DFT results

orthorhombic NiMgGe (Pnma) by DFT-r2SCAN => lattice constant a 6.4509 Å, lattice constant b 4.0431 Å, lattice constant c 6.8792 Å [lab value: a = 6.474, b = 4.072, c = 6.943 Å (orthorhombic TiNiSi type, 300 K, Pnma setting, X-ray diffraction, on the paper's own axes)]